ZrSi2O6 [P-31m] by HSE06 → calculated smallest direct gap 5.701 eV
ScVO4 [P2/c] by HSE06 → calculated smallest direct gap 3.582 eV [measured: ScVO4 (I41/amd): optical gap 3.49 eV (77 K, lowest band of the luminescence excitation spectrum)]
Mg2SeTe [P3m1] by revPBE0 → calculated smallest direct gap 3.347 eV
AgHg2BSe4 [I-4] by r²SCANh → calculated smallest direct gap 0.581 eV
Na2HfCl2Br4 [C2/m] by PBEsol → calculated smallest direct gap 3.248 eV
Na2HgSiS4 [I-42m], uniaxial [110] strain of -4.5% by AM05 → calculated smallest direct gap 1.954 eV
ScZrTaO6 [P4_2nm], -1.2% equibiaxial strain in (001) by r²SCAN+rVV10 → calculated smallest direct gap 3.941 eV
AlTaO4 [C2/c] by HSE06 (remark: doubtful) → calculated smallest direct gap 5.394 eV
B4PAs2Sb [R3m] by r²SCAN+D4 → calculated smallest direct gap 1.915 eV
SrCaNBr [P-3m1], cell parameters taken from SrCaNI by r²SCAN → calculated smallest direct gap 2.345 eV
Sr4In6O12Te [I-43m] by LC-ωPBE → calculated smallest direct gap 7.248 eV, shear modulus (Hill average) 13.56 GPa, Young's modulus (Hill average) 38.14 GPa, elastic constant C11 78.29 GPa, elastic constant C12 62.37 GPa, elastic constant C44 19.38 GPa
ordered Sn0.375Si0.625 [R3m], P = 8 GPa by HSE06 → calculated smallest direct gap 0.779 eV